Simulation summary

ZrV3O9 (Cc) / r2SCAN+U / average volume per atom 17.0 Å3/atom
Ba3Al2O5F2 (I4/mmm) / r²SCAN / average volume per atom 14.0 Å3/atom
BaMo6Se8 (R-3) / r²SCAN / average volume per atom 22.5 Å3/atom
spinel CdIn2O4 (Fd-3m) / r²SCAN / average volume per atom 13.9 Å3/atom; vs experiment: volume 13.75 Å³/atom (diffraction)